Simulation summary

keatite (silicon dioxide) by PET-OMat-S (machine-learned potential) => volume 14.5 Å³ per atom [measured: volume = 13.34 Å³/atom (diffraction)]